## trigonal PbGe$_7$ (P3m1, No. 156), -1% uniaxial strain along [0001]
SevenNet-0 (machine-learned potential) results
volume per atom: 26.3 Å3/atom

## cubic ordered In$_{0.5}$Al$_{0.5}$ (Pm$\bar{3}$m, No. 221)
SCAN results
volume per atom: 21.1 Å3/atom

## rhombohedral HfV$_4$C$_2$N$_3$ (R3m, No. 160), at 8 GPa
CHGNet 0.3.0 (machine-learned potential) results
volume per atom: 9.2 Å3/atom

## Zr3Mo2WN6 (P3m1)
GGA-PBEsol results
volume per atom: 10.9 Å3/atom

## orthorhombic La$_3$Ti$_2$N$_3$O$_4$ (Immm, No. 71)
MACE-MPA-0 (machine-learned potential) results
volume per atom: 13.4 Å3/atom

## tetragonal Pt$_2$NiCu$_9$ (P4/mmm, No. 123), -3% biaxial strain in the (110) plane
PW91 results
volume per atom: 12.1 Å3/atom

## orthorhombic ZrMoO$_6$ (Pmm2, No. 25), -3% biaxial strain in the (100) plane
PET-OMAD-S (machine-learned potential) results
volume per atom: 14.6 Å3/atom

## tetragonal SrCa$_2$F$_6$ (I4/mmm, No. 139), +2% biaxial strain in the (001) plane
r2SCAN+D3(BJ) results
volume per atom: 14.6 Å3/atom

## orthorhombic W$_2$Ag (Fmmm, No. 69)
PET-OMAD-S (machine-learned potential) results
volume per atom: 16.0 Å3/atom

## tetrarooseveltite (bismuth arsenate), -1% biaxial strain in the (001) plane
PET-MAD-S 1.6+D3(BJ) (machine-learned potential) results
volume per atom: 12.4 Å3/atom
observed: unstrained BiAsO4 (I41/a): volume = 12.58 Å³/atom (diffraction)

## tetragonal CoNi$_2$Pd (I$\bar{4}$m2, No. 119)
EAM (force field) results
volume per atom: 12.1 Å3/atom

## orthorhombic Hf$_2$NiCu (Amm2, No. 38), -1% biaxial strain in the (001) plane
SevenNet-0 (machine-learned potential) results
volume per atom: 16.6 Å3/atom

## orthorhombic TiNb$_3$N$_2$ (Imm2, No. 44)
GGA-PBEsol results
volume per atom: 13.1 Å3/atom

## orthorhombic LaTaO$_4$ (lanthanum tantalate) (Cmc2$_1$, No. 36), +2.4% biaxial strain in the (001) plane
PET-OMAD-S+D3(BJ) (machine-learned potential) results
volume per atom: 14.2 Å3/atom
observed: unstrained LaTaO4 (Cmc21): volume = 13.72 Å³/atom (diffraction)

## monoclinic ordered Cd$_{0.75}$Hg$_{0.25}$O (C2/m, No. 12)
GGA-PBE results
volume per atom: 14.4 Å3/atom

## trigonal CdZn$_2$Se$_3$ (P3m1, No. 156)
Stillinger-Weber (force field) results
volume per atom: 24.3 Å3/atom

## tetragonal PbSnSeTe (P4/mmm, No. 123), -3% biaxial strain in the (001) plane
PET-OMat-S (machine-learned potential) results
volume per atom: 30.2 Å3/atom

## tetragonal Ba$_2$AuGaCl$_8$ (P4mm, No. 99)
PBE+D3(BJ) results
volume per atom: 27.1 Å3/atom

## trigonal ordered SnS$_{1.5}$Se$_{0.5}$ (P3m1, No. 156), +1% biaxial strain in the (0001) plane
PBE+D3(BJ) results
volume per atom: 23.4 Å3/atom

## tetragonal NiFe (P4mm, No. 99)
PET-OMat-S (machine-learned potential) results
volume per atom: 11.2 Å3/atom
observed: NiFe (P4/mmm): volume = 11.49 Å³/atom (diffraction)

## InGaNAs (P3m1), -1.2% uniaxial strain along [11-20]
GGA-PBEsol results
volume per atom: 18.8 Å3/atom

## thortveitite (scandium disilicate), +1% biaxial strain in the (001) plane
rigid-ion Morse (force field) results
volume per atom: 11.8 Å3/atom
observed: unstrained Sc2Si2O7 (C2/m): volume = 11.47 Å³/atom (diffraction)

## orthorhombic NiCoB$_2$ (Pmn2$_1$, No. 31)
PET-OMat-S (machine-learned potential) results
volume per atom: 7.9 Å3/atom

## trigonal Cd$_3$S$_2$Te (P3m1, No. 156)
r²SCAN results
volume per atom: 28.4 Å3/atom

## tetragonal CoPdSi$_2$ (P4/mmm, No. 123)
GGA-PBEsol results
volume per atom: 12.1 Å3/atom

## cubic In$_2$S (indium(I) sulfide) (Pn$\bar{3}$m, No. 224)
PET-OMAD-S (machine-learned potential) results
volume per atom: 36.7 Å3/atom

## cubic Cr$_4$C$_3$N (Pm$\bar{3}$m, No. 221)
GGA-PBEsol results
remark: not the ground state
volume per atom: 8.3 Å3/atom

## orthorhombic GeC (germanium carbide) (Pmma, No. 51)
rev-vdW-DF2 results
volume per atom: 12.7 Å3/atom

## trigonal Cd2AsBr (P3m1)
PBEsol+D3(BJ) results
volume per atom: 29.2 Å3/atom

## CeLaSb2Te2 (P4mm), -1.5% uniaxial strain along [100]
GGA-PBEsol results
volume per atom: 28.9 Å3/atom

## TaMo2ReS8 (Pmm2), -1.5% biaxial strain in the (010) plane
PET-OMAD-S+D3(BJ) (machine-learned potential) results
volume per atom: 16.1 Å3/atom

## SiC (P63/mmc)
r²SCAN results
volume per atom: 8.3 Å3/atom
observed: SiC (24-layer polytype, R3m): volume = 10.37 Å³/atom (diffraction)